Simulation summary

At the HSE12s level, Ti6AuAs2 [P31m, No. 157] shows a mean density of states in a window of roughly ±0.4 eV centred on E_F of 0.540 states/eV per atom.

At the HISS+SOC level, the (010) face of α-Li2IrO3 [C2/m, No. 12] (12.6 Å thick) shows a theoretical band gap of 1.41 eV. As measured, bulk Li2IrO3 (C2/m) has a band gap of 0.34 eV (optical conductivity onset).

According to HSEsol, the (001) face of Rh8Sn [I4/mmm, No. 139] (7.7 Å thick) has a theoretical band gap of 0.00 eV.

At the LDA level, L12 MnPt3 [Pm-3m] shows a mean density of states in a window of roughly ±0.4 eV centred on E_F of 0.873 states/eV per atom, a spin polarization near the Fermi level of 43.20 %, a maximum local spin moment of 3.643 μB, a magnetocrystalline anisotropy per atom (positive favours an easy axis over an easy plane) of 0.000 meV atom⁻¹, an E_MCA/V (easy axis positive) of 0.000 MJ/m³ and an element-resolved orbital moment for the most magnetic element of 0.029 μB. In the lab, MnPt3 (Pm-3m) shows an ordered moment of 3.6 μB (Cu3Au type, for Mn, 77 K, neutron diffraction and magnetization).

At the r²SCAN level, the (010) face of GeSiCSn [Pmm2, No. 25] (16.9 Å thick) shows a work function φ of 4.59 eV.

At the LDA level, the (001) surface of Ag4Al7 [C2/m] (13.1 Å film) (remark: doubtful: it includes the strain energy of another functional's geometry) shows a surface energy γ of 1.25 J/m^2.

According to r²SCAN+D3(BJ)-ATM, the (11-20) face of NaLi4NBr2 [R-3m, No. 166] (9.5 Å thick) has a theoretical band gap of 1.67 eV.

At the r²SCAN+D3(BJ) level, SnSTe [Pmc21, No. 26] shows a mean density of states in a window of roughly ±0.4 eV centred on E_F of 0.171 states/eV per atom.